Calculated properties

r²SCAN run on Pt3Er4Nd3 (P63mc) (remark: 4f moments left out) finished: maximum on-site magnetic moment = 0.14 Bohr magnetons, magnetization = 0.10 T, abs((N_↑ − N_↓)/(N_↑ + N_↓)) at E_F = 18 %, energy gain of the FM state over the most stable alternative spin configuration = 10 meV per magnetic atom
r²SCAN run on Ti17TaIr18 (P4/mmm) (remark: the magnetic order is undecided) finished: maximum on-site magnetic moment = 0.17 Bohr magnetons, magnetization = 0.00 T, abs((N_↑ − N_↓)/(N_↑ + N_↓)) at E_F = 0.00 %, energy gain of the FM state over the most stable alternative spin configuration = -1 meV per magnetic atom
r²SCAN run on Fe16Mn6Ge7 (Fm-3m) (remark: the magnetic order is undecided) finished: maximum on-site magnetic moment = 4.05 Bohr magnetons, magnetization = 0.24 T, abs((N_↑ − N_↓)/(N_↑ + N_↓)) at E_F = 14 %, energy gain of the FM state over the most stable alternative spin configuration = -13 meV per magnetic atom
r²SCAN run on TiAlO3 (R32) finished: maximum on-site magnetic moment = 0.66 Bohr magnetons, magnetization = 0.25 T, energy gain of the FM state over the most stable alternative spin configuration = 34 meV per magnetic atom
r²SCAN run on Sc4TaC4 (C2/m) (remark: the magnetic order is undecided) finished: maximum on-site magnetic moment = 0.06 Bohr magnetons, magnetization = 0.10 T, abs((N_↑ − N_↓)/(N_↑ + N_↓)) at E_F = 21 %
r²SCAN run on Fe3Ta2Si (P63/mmc) finished: maximum on-site magnetic moment = 2.13 Bohr magnetons, magnetization = 0.00 T, abs((N_↑ − N_↓)/(N_↑ + N_↓)) at E_F = 0.00 %, energy gain of the FM state over the most stable alternative spin configuration = -17 meV per magnetic atom
r²SCAN run on FeAcO3 (Pm-3m) finished: maximum on-site magnetic moment = 3.77 Bohr magnetons, magnetization = 0.00 T, energy gain of the FM state over the most stable alternative spin configuration = -323 meV per magnetic atom
r2SCAN+U run on MnZnO3 (R-3) finished: maximum on-site magnetic moment = 2.65 Bohr magnetons, magnetization = 0.72 T, energy gain of the FM state over the most stable alternative spin configuration = 5 meV per magnetic atom
MS2 run on TaCrO4 (I41md) finished: maximum on-site magnetic moment = 2.34 Bohr magnetons, magnetization = 0.00 T, energy gain of the FM state over the most stable alternative spin configuration = -3 meV per magnetic atom
r²SCAN run on Cr3GeC6Te2 (P-6m2) (remark: the magnetic order is undecided) finished: maximum on-site magnetic moment = 3.47 Bohr magnetons, magnetization = 0.25 T, abs((N_↑ − N_↓)/(N_↑ + N_↓)) at E_F = 62 %, energy gain of the FM state over the most stable alternative spin configuration = -114.9 meV per magnetic atom
r²SCAN run on Co2FeMn (P4/mmm) finished: maximum on-site magnetic moment = 3.12 Bohr magnetons, magnetization = 2.30 T, abs((N_↑ − N_↓)/(N_↑ + N_↓)) at E_F = 51 %, energy gain of the FM state over the most stable alternative spin configuration = 191 meV per magnetic atom
r²SCAN run on C15 Fe2Sc finished: maximum on-site magnetic moment = 2.45 Bohr magnetons, magnetization = 0.89 T, abs((N_↑ − N_↓)/(N_↑ + N_↓)) at E_F = 29 %, energy gain of the FM state over the most stable alternative spin configuration = 148 meV per magnetic atom; vs expt.: Fe2Sc (P63/mmc): saturation moment per atom = 0.7733 μB (powder, 4 K, magnetometry)
r²SCAN run on TiMnAs (Pnma) finished: maximum on-site magnetic moment = 2.83 Bohr magnetons, magnetization = 0.55 T, abs((N_↑ − N_↓)/(N_↑ + N_↓)) at E_F = 49 %, energy gain of the FM state over the most stable alternative spin configuration = 59 meV per magnetic atom
r2SCAN0 run on Mg16Ca7LiF48 (P1) (remark: the magnetic order is undecided) finished: maximum on-site magnetic moment = 0.49 Bohr magnetons, magnetization = 0.01 T
r2SCAN+U run on Fe6Ca2O11 (R32) (remark: the magnetic order is undecided) finished: maximum on-site magnetic moment = 4.00 Bohr magnetons, magnetization = 0.70 T, energy gain of the FM state over the most stable alternative spin configuration = -117 meV per magnetic atom
r²SCAN run on MoCrAl3Si (P2/c) finished: maximum on-site magnetic moment = 2.68 Bohr magnetons, magnetization = 0.00 T, abs((N_↑ − N_↓)/(N_↑ + N_↓)) at E_F = 0.00 %, energy gain of the FM state over the most stable alternative spin configuration = -170 meV per magnetic atom
r²SCAN run on Sc37Si30S7 (Amm2) (remark: the magnetic order is undecided) finished: maximum on-site magnetic moment = 0.11 Bohr magnetons, magnetization = 0.01 T, abs((N_↑ − N_↓)/(N_↑ + N_↓)) at E_F = 1 %
r²SCAN run on Tb5ZrN6 (P63/mmc) (remark: 4f moments left out; the magnetic order is undecided) finished: maximum on-site magnetic moment = 0.20 Bohr magnetons, magnetization = 0.00 T, abs((N_↑ − N_↓)/(N_↑ + N_↓)) at E_F = 0.00 %, energy gain of the FM state over the most stable alternative spin configuration = 0.0 meV per magnetic atom
HSE run on Mn3Zn2O8 (P63mc) (remark: the magnetic order is undecided) finished: maximum on-site magnetic moment = 2.59 Bohr magnetons, magnetization = 0.79 T, energy gain of the FM state over the most stable alternative spin configuration = 0.0 meV per magnetic atom
HSE run on NiPbO3 (Pnma) (remark: the magnetic order is undecided) finished: maximum on-site magnetic moment = 1.68 Bohr magnetons, magnetization = 0.00 T
r2SCAN+rVV10 run on CsCo3Ge4 (R-3m) (remark: the magnetic order is undecided) finished: maximum on-site magnetic moment = 0.16 Bohr magnetons, magnetization = 0.04 T, abs((N_↑ − N_↓)/(N_↑ + N_↓)) at E_F = 23 %, energy gain of the FM state over the most stable alternative spin configuration = 4 meV per magnetic atom
r²SCAN run on MnNi3Al4 (P4/mmm) (remark: the magnetic order is undecided) finished: maximum on-site magnetic moment = 3.08 Bohr magnetons, magnetization = 0.00 T, abs((N_↑ − N_↓)/(N_↑ + N_↓)) at E_F = 0.00 %, energy gain of the FM state over the most stable alternative spin configuration = -3 meV per magnetic atom
r²SCAN run on Cr4Gd4SiO20 (I41/amd) (remark: the magnetic order is undecided) finished: maximum on-site magnetic moment = 6.88 Bohr magnetons, magnetization = 0.00 T, energy gain of the FM state over the most stable alternative spin configuration = -1 meV per magnetic atom
r2SCAN+U run on Cs4Mo4TeO32S7 (P3) (remark: the magnetic order is undecided) finished: maximum on-site magnetic moment = 1.80 Bohr magnetons, magnetization = 0.18 T, energy gain of the FM state over the most stable alternative spin configuration = 0.0 meV per magnetic atom
r²SCAN run on Co4WGeB2 (I4/mcm) finished: maximum on-site magnetic moment = 1.11 Bohr magnetons, magnetization = 0.00 T, abs((N_↑ − N_↓)/(N_↑ + N_↓)) at E_F = 0.00 %, energy gain of the FM state over the most stable alternative spin configuration = -48 meV per magnetic atom
r²SCAN run on Ga4Ni24FeGe3 (Pm-3m) finished: maximum on-site magnetic moment = 3.27 Bohr magnetons, magnetization = 0.37 T, abs((N_↑ − N_↓)/(N_↑ + N_↓)) at E_F = 64 %
r²SCAN run on Zn2Ni3Lu6 (I4/mmm) finished: maximum on-site magnetic moment = 0.08 Bohr magnetons, magnetization = 0.02 T, abs((N_↑ − N_↓)/(N_↑ + N_↓)) at E_F = 1 %, energy gain of the FM state over the most stable alternative spin configuration = 5 meV per magnetic atom
r²SCAN run on Cu6Fe7Si3 (P4/mmm) (remark: the magnetic order is undecided) finished: maximum on-site magnetic moment = 2.78 Bohr magnetons, magnetization = 0.00 T, abs((N_↑ − N_↓)/(N_↑ + N_↓)) at E_F = 0.00 %, energy gain of the FM state over the most stable alternative spin configuration = -2 meV per magnetic atom
r2SCAN+rVV10 run on Al5Lu2GdO12 (I41/acd) (remark: the magnetic order is undecided) finished: maximum on-site magnetic moment = 6.87 Bohr magnetons, magnetization = 0.38 T, energy gain of the FM state over the most stable alternative spin configuration = 0.0 meV per magnetic atom
r2SCAN+rVV10 run on Cd4Nd4Ba4OF (I-4) (remark: 4f moments left out; the magnetic order is undecided) finished: maximum on-site magnetic moment = 0.06 Bohr magnetons, magnetization = 0.04 T, abs((N_↑ − N_↓)/(N_↑ + N_↓)) at E_F = 9 %
r2SCAN+U run on NiLiO2 (C2/m) finished: maximum on-site magnetic moment = 0.97 Bohr magnetons, magnetization = 0.00 T, energy gain of the FM state over the most stable alternative spin configuration = -6 meV per magnetic atom
r²SCAN run on MoYLu3La2Sb2 (Pmm2) finished: maximum on-site magnetic moment = 0.24 Bohr magnetons, magnetization = 0.08 T, abs((N_↑ − N_↓)/(N_↑ + N_↓)) at E_F = 9 %